First-principles data

According to DFT (PBEsol), Cs2NaIrCl6 (space group Fm-3m) (+0.8% uniaxial strain along [110]) has a low-frequency dielectric constant of 7.1.
At the HSE06 hybrid DFT level, gamma-CuBr (space group F-43m) (P = 1 GPa) shows a unit-cell parameter a of 5.694 angstrom, a ρ of 5.162 g/cc, an average nearest-neighbor distance of 2.465 angstrom, a shortest bond length from Br to its first coordination sphere of 2.465 angstrom, a d_max from Br to its first coordination shell of 2.465 angstrom and a change in cell volume of -2.534 %. Experimentally, CuBr (sphalerite, F-43m) at ambient pressure has a = 5.692 Å (300 K). Experimentally, CuBr (γ, F-43m) at ambient pressure has a density of 5.132 g/cm³ (289 K, pycnometry).
According to HSE06 hybrid DFT, NaSeO4 (space group P-1) has a formation energy of -0.89 eV atom⁻¹.
At the DFT-LDA level, CuAlSe2 (space group R3m) shows a cell volume per atom of 21.4 A^3/atom. In experiments on CuAlSe2 (I-42d), the volume is 21.54 Å³/atom (diffraction).
According to DFT (PBEsol), chalcopyrite AgAlS2 (space group I-42d) (-2% uniaxial strain parallel to [001]) has a lowest Γ-point phonon frequency excluding acoustic modes (imaginary reported as negative) of 32.74 cm^-1, an orientationally averaged electronic relative permittivity εr,∞ of 6.151, an orientationally averaged refractive index in the long-wavelength limit of 2.480 and a refractive index difference ne − no of -0.092. As measured, unstrained AgAlS2 (chalcopyrite, I-42d) has a refractive index of 2.3.
At the r2SCAN meta-GGA level, ScAlN2 (space group Pmmn) shows a cell volume per atom of 9.9 A^3/atom.
At the PET-MAD-S 1.6 (machine-learned potential) level, Mo3P (space group Pm-3n) shows a formation energy of -0.14 eV atom⁻¹.
At the PET-MAD-S 1.6 (machine-learned potential) level, CaZn2Ga3 (space group P6/mmm) shows a stiffness matrix element C11 of 77.85 GPa, a stiffness matrix element C12 of 41.69 GPa, a stiffness matrix element C13 of 30.59 GPa, a stiffness matrix element C33 of 112.0 GPa and a stiffness matrix element C44 of -0.72 GPa.
According to DFT (PBEsol), Ti3FeRh2 (space group P4/mmm) (remark: without LO-TO splitting) has a top zone-centre optical mode of 305 cm^-1.
At the DFT (PBEsol) level, RbMg4Sb3 (space group R-3m) shows a stiffness matrix element C13 of 12.68 GPa, a stiffness matrix element C33 of 45.70 GPa, a stiffness matrix element C44 of 17.72 GPa, a polycrystalline Poisson's ratio ν (Hill average) of 0.239, a longitudinal sound speed in the polycrystalline material of 3.848 km/s and a polycrystalline transverse sound velocity of 2.255 km/s.
According to DFT (PBEsol), LiNbO3-type ZnTiO3 (space group R3c) (-4.5% uniaxial strain along [0001], other dimensions held) (remark: without LO-TO splitting) has a top zone-centre optical mode of 798 cm^-1.
At the rev-vdW-DF2 level, NbAsS (space group Immm) (+3% uniaxial strain parallel to [001]) shows a cell volume per atom of 18.0 A^3/atom.